Calculated properties

| Formula | Symmetry | Case | Theory | Remark | Result | measured |
|---|---|---|---|---|---|---|
| orthorhombic AlGaPAs | Pmm2, #25 | - | LDA | - | calculated widest gap near the Fermi level 1.149 eV; calculated gap between filled and empty levels 1.149 eV | - |
| monoclinic Sn2Cd2PSb3 | C2, #5 | lead on the tin site, 1 of 8 replaced | HISS | - | calculated widest gap near the Fermi level 0.380 eV; calculated gap between filled and empty levels 0.380 eV | - |
| orthorhombic NiSeO3 | Pnma, #62 | neutral nickel-site vacancy, 40-atom supercell | HSE12 | not the ground state | calculated widest gap near the Fermi level 1.779 eV; calculated gap between filled and empty levels 1.135 eV; net spin moment of the cell 12 μB; largest spin moment on one atom 1.793 μB | - |
| monoclinic Bi2MnMgS4Cl2 | C2/m, #12 | neutral chlorine interstitial, 30-atom supercell | HSE06 | not the ground state | calculated widest gap near the Fermi level 1.276 eV; calculated gap between filled and empty levels 0.206 eV; net spin moment of the cell 14 μB; largest spin moment on one atom 4.531 μB | - |
| LiNbO3-type TiZnO3 | - | ruthenium on the zinc site, 1 of 8 replaced | GW (G0W0@PBE) | - | calculated widest gap near the Fermi level 2.777 eV; calculated gap between filled and empty levels 2.777 eV | undoped TiZnO3 (R-3): band gap = 3.1 eV |
| YBr3 | - | sheet | HSE06 | - | calculated widest gap near the Fermi level 5.434 eV; calculated gap between filled and empty levels 5.434 eV | - |
| orthorhombic Cu2GeS2Te | Imm2, #44 | phosphorus on the sulfur site, 1 of 10 replaced | HSE06 | - | calculated widest gap near the Fermi level 0.864 eV; calculated gap between filled and empty levels 0.000 eV | - |
| tetragonal magnesium cadmium mercury telluride (Mg2CdHgTe4) | I-4, #82 | neutral magnesium interstitial, 32-atom supercell | HSE06 | - | calculated widest gap near the Fermi level 1.144 eV; calculated gap between filled and empty levels 1.144 eV | - |
| ilmenite-type TiMgO3 | - | - | HISS | - | calculated widest gap near the Fermi level 6.228 eV; calculated gap between filled and empty levels 6.228 eV | band gap = 3.7 eV (298 K) |
| Cd6HgSe7 | R3m | Zn substituting for Cd (site 4 of 6), 1 in 18 | HSE12s+SOC | - | calculated widest gap near the Fermi level 0.990 eV; calculated gap between filled and empty levels 0.990 eV | - |
| monoclinic CsC2O2 | C2/m, #12 | neutral oxygen-site vacancy, 40-atom supercell | HISS | - | calculated widest gap near the Fermi level 4.318 eV; calculated gap between filled and empty levels 4.318 eV | - |
| delafossite AgInO2 | R-3m | - | rVV10 | - | calculated widest gap near the Fermi level 0.298 eV; calculated gap between filled and empty levels 0.298 eV | band gap = 1.9 eV (α, delafossite) |
| Hf5S7Se3 | - | Br substituting for S (site 6 of 7) in a sheet, 1 in 14 | HISS | - | calculated widest gap near the Fermi level 1.862 eV; calculated gap between filled and empty levels 0.000 eV | - |
| RbKAuP | Amm2 | C substituting for P (4-fold site), 1 in 8 | r2SCAN+D3(BJ)-ATM | - | calculated widest gap near the Fermi level 0.525 eV; calculated gap between filled and empty levels 0.525 eV | - |
| anatase TiO2 | I41/amd | - | GW (G0W0@HSE06) | - | calculated widest gap near the Fermi level 4.044 eV; calculated gap between filled and empty levels 4.044 eV | band gap = 3.2 eV (anatase, bulk value) |
| scheelite-type VLuO4 | - | titanium on the lutetium site, 1 of 4 replaced | r2SCAN+rVV10 | - | calculated widest gap near the Fermi level 1.988 eV; calculated gap between filled and empty levels 0.090 eV | undoped VLuO4 (I41/amd): band gap = 3.79 eV (normal-incidence reflectance maximum) |
| trigonal calcium silver selenide (CaAg2Se2) | P-3m1, #164 | strontium on the calcium site, 1 of 6 replaced | DSH | - | calculated widest gap near the Fermi level 1.673 eV; calculated gap between filled and empty levels 1.673 eV | - |
| BaSrSiO4 | P21/m | - | HSE06 | - | calculated widest gap near the Fermi level 6.209 eV; calculated gap between filled and empty levels 6.209 eV | - |
| monoclinic strontium calcium sulfide (SrCa4S5) | C2/m, #12 | - | HSE06 | - | calculated widest gap near the Fermi level 3.413 eV; calculated gap between filled and empty levels 3.413 eV | - |
| triclinic cesium mercury iodide (Cs2Hg3I8) | P1, #1 | - | PBEsol | - | calculated widest gap near the Fermi level 1.646 eV; calculated gap between filled and empty levels 1.646 eV | - |
| trigonal Al4Ga4Se7S | P3m1, #156 | neutral aluminum-site vacancy (site 2 of 4), 48-atom supercell | HSE06+D3(BJ) | doubtful | calculated widest gap near the Fermi level 0.687 eV; net spin moment of the cell 0.500 μB; largest spin moment on one atom 0.032 μB | - |
| monoclinic KN2O2SF5 | P2_1/m, #11 | chlorine on the oxygen site (2-fold site), 1 of 8 replaced | LC-ωPBE | doubtful | calculated widest gap near the Fermi level 7.768 eV | - |
| InGa3PAs3 | Pmm2 | Si substituting for Ga (next to 3 As and 1 P), 1 in 12 | HSE06 | - | calculated widest gap near the Fermi level 1.071 eV; calculated gap between filled and empty levels 0.000 eV | - |
| orthorhombic Ga7PAs2Sb4 | Imm2, #44 | neutral phosphorus antisite on the arsenic site (site 1 of 2), 28-atom supercell | r²SCAN | - | calculated widest gap near the Fermi level 0.451 eV; calculated gap between filled and empty levels 0.451 eV | - |
| orthorhombic yttrium scandium nitride (Y3Sc4N7) | Immm, #71 | neutral yttrium-site vacancy (site 2 of 2), 28-atom supercell | DD-r2SCANH | doubtful: the moment doesn't fit the electron count, so bands are partly filled on this k-mesh | calculated widest gap near the Fermi level 0.574 eV; calculated gap between filled and empty levels 0.000 eV; net spin moment of the cell 2.25 μB; largest spin moment on one atom 0.564 μB | - |
| rhombohedral magnesium chromium fluoride (MgCrF6) | R-3, #148 | - | HSE06 | doubtful | calculated widest gap near the Fermi level 3.096 eV | - |
| tetragonal calcium magnesium zinc oxide (CaMg6ZnO8) | P4/mmm, #123 | neutral magnesium-site vacancy (site 1 of 3), 32-atom supercell | r²SCAN | doubtful: the moment doesn't fit the electron count, so bands are partly filled on this k-mesh | calculated widest gap near the Fermi level 3.656 eV; calculated gap between filled and empty levels 0.000 eV | - |
| triclinic TeSeF | P-1, #2 | - | HSE06+D3(BJ) | - | calculated widest gap near the Fermi level 0.356 eV; calculated gap between filled and empty levels 0.356 eV | - |
| KSrRhH6 | F-43m | neutral Rh vacancy, 36-atom cell | MS2 | - | calculated widest gap near the Fermi level 2.385 eV; calculated gap between filled and empty levels 0.000 eV | - |
| trigonal Ba2H3Br | P-3m1, #164 | chlorine on the bromine site, 1 of 9 replaced | r²SCAN | - | calculated widest gap near the Fermi level 2.643 eV; calculated gap between filled and empty levels 2.643 eV | - |
| Ba2Se3S | P1 | neutral Ba vacancy (site 2 of 2), 36-atom cell | HSE06 | - | calculated widest gap near the Fermi level 1.609 eV; calculated gap between filled and empty levels 0.000 eV | - |
| monoclinic zirconium selenide (ZrSe3) | P2_1/m, #11 | nickel on the selenium site (site 2 of 3), 1 of 24 replaced | GW (G0W0@r2SCAN) | - | calculated widest gap near the Fermi level 0.670 eV; calculated gap between filled and empty levels 0.670 eV | undoped ZrSe3 (ZrSe3 type, P21/m): optical gap = 1.2 eV (optical absorption) |